First-principles data

Calculations on Co3AgCu2 (space group P3m1) with EAM (force field) yield a compression modulus of 140 GPa.
With DFT-PBEsol, we obtain for ordered Sr$_{0.5}$Ca$_{0.5}$Se$_{2}$ (space group P4/nbm) a second-order elastic constant C$_{44}$ of 28.07 GPa, a Poisson's ratio (Voigt–Reuss–Hill average) of 0.256, a longitudinal sound velocity v$_{l}$ (polycrystalline) of 4.246 km s⁻¹, a transverse acoustic velocity v$_{T}$ in polycrystalline form of 2.430 km s⁻¹ and a Debye temperature Θ$_{D}$ from the average sound velocity of 274.4 K.
With DFT-r2SCAN, we obtain for the (110) facet of tantalum niobium chromium nitride Ta$_{2}$Nb$_{2}$CrN$_{5}$ (space group I4mm) (t$_{film}$ = 8.6 Å) (remark: not the ground state) a net magnetic moment μ of 0.27 μB/atom.
With DFT-PBEsol, we obtain for Pt substituting for Cu in CoCuAl (space group P3m1) (25% Pt) an electronic density of states near the Fermi level (within about 0.4 eV) of 0.843 states/eV per atom, a spin polarization near E$_{F}$ of -33.83 %, a net spin magnetisation per cell of 3.668 μ_B and a highest spin magnetic moment among all atomic sites of 1.004 μ_B.
With mBEEF, we obtain for ordered AlP$_{0.5}$As$_{0.5}$ (space group Pmm2) a computed largest energy gap near the Fermi level of 1.962 eV and a computed electronic gap between occupied and empty levels of 1.962 eV.
Calculations on RbClF$_{6}$ (space group R$\bar{3}$) with DFT-HSE06 yield a volume of 16.2 Å³/atom.
With HISS+SOC, we obtain for an ordered In$_{0.5}$Al$_{0.5}$P$_{0.5}$Sb$_{0.5}$(010) slab (space group Cc) (t$_{film}$ = 12.7 Å) a computed minimum vertical band gap of 2.077 eV.
With DFT-r2SCAN, we obtain for the (010) facet of silver indium zirconium telluride AgInZrTe$_{3}$ (space group P2$_{1}$/m) (t$_{film}$ = 10.2 Å) a surface energy γ of 0.36 J m-2.
With DFT (LDA), we obtain for a two-dimensional crystal of molybdenum(IV) telluride (space group P$\bar{6}$m2) (2-layer) an electron affinity χ of 4.03 eV. In the lab, MoTe2 (P63/mmc) shows an electron affinity of 4.14 eV (film, 5.6 nm, UPS valence edge combined with the Tauc gap).
With r²SCAN0, we obtain for a nitrogen-on-oxygen substitution (site 3 of 3) in sodium tellurate(IV) (space group P2$_{1}$/c) (1/24 substitution) (remark: doubtful) a computed largest energy gap near the Fermi level of 3.312 eV.
With HISS, we obtain for the (100) facet of barium indium telluride BaIn$_{2}$Te$_{4}$ (space group I422) (t$_{film}$ = 8.5 Å) a computed band-gap energy of 2.52 eV.
With DFT (LDA), we obtain for Br substituting for O (site 1 of 5) in CaGe2O5 (space group P-1) (1 in 20) (remark: doubtful: it includes the strain energy of another functional's geometry) a substitution energy E$_{sub}$ of 5.56 eV.